Calculated properties

Compound	Symmetry	Method	E$_f$ [eV/atom]	experimental value
tetragonal Fe$_4$Co	I4/mmm	r²SCAN+rVV10	-0.11	-
monoclinic SrAl$_2$O$_4$	-	r2SCAN meta-GGA	-3.32	formation enthalpy -2325 kJ/mol (298 K, Barin's thermochemical tables)
Yb2MgS4	Fd-3m	r²SCAN+rVV10	-1.93	-
Ce3PI3	I4132	r2SCAN meta-GGA	-1.62	-
hexagonal Zr$_2$GaN	P6$_3$/mmc	HSE06 hybrid DFT	-1.26	-
monoclinic Sb$_4$Te$_3$S$_3$	Cm	r²SCAN+rVV10	-0.20	-
monoclinic Sc$_2$Ta$_3$Ge$_4$	P2$_1$/c	r2SCAN meta-GGA	-0.57	-
cubic Fe$_{11}$Si$_5$	Pm-3m	r2SCAN meta-GGA	-0.17	-
Ag24ReP23S24	P1	r²SCANh	-0.15	-
triclinic Na$_{24}$Er$_7$SbBr$_{48}$	P-1	r²SCAN+rVV10	-1.85	-
AgIn2AsS2	I-4m2	r²SCAN+rVV10	-0.46	-
rock salt ZrP	-	r²SCAN+rVV10	-1.53	-